compound	symmetry	case	lab value	functional	remark	result
trigonal Ta₂CaSr₃O₉	#164	-	-	r2SCAN+D3(BJ)	-	formation enthalpy -3.33 eV atom⁻¹
orthorhombic PtV₃B₄	#47	-	-	PBEsol	-	volume 9.3 Å³ per atom
rhombohedral Cd₄Se₃Te	#160	-	-	r2SCAN	-	min. optical phonon freq. at Γ (imag. as negative) 24.64 1/cm
monoclinic InSc₃Sr₂O₈	#8	-	-	r2SCAN	-	volume 12.8 Å³ per atom
cubic BaTiF₆ (barium fluorotitanate)	#225	-	-	PET-MAD-S 1.6 (machine-learned potential)	-	formation enthalpy -3.92 eV atom⁻¹
PtAlGe	F-43m	-	-	HSE06	-	volume 17.3 Å³ per atom
tetragonal Sc₂Ba₃O₇	#139	-	-	r2SCAN	without LO-TO splitting	maximum zone-center phonon frequency (no LO-TO splitting) 513 1/cm
rhombohedral GaOF	#160	at 6 GPa	-	HSE06+BSE	-	binding energy of the lowest zero-momentum exciton 0.581 eV; lowest dipole-allowed exciton energy 5.066 eV; n(589 nm) with excitonic effects 1.785
C	Fd-3m	+1.2% uniaxial strain along [111]	unstrained C (Fd-3m): volume 5.67 Å³/atom (293 K, diffraction)	SCC-DFTB (tight binding)	-	volume 5.7 Å³ per atom
tetragonal Pd₂CaSrSi₂	#99	-	-	rev-vdW-DF2	-	formation enthalpy -0.66 eV atom⁻¹
tetragonal Ga₃AgAs₂Te₂	#115	-	-	PET-MAD-S 1.6 (machine-learned potential)	-	volume 26.6 Å³ per atom
tetragonal TiAg₂BeO₄	#121	-	-	SevenNet-l3i5 (machine-learned potential)	-	volume 12.4 Å³ per atom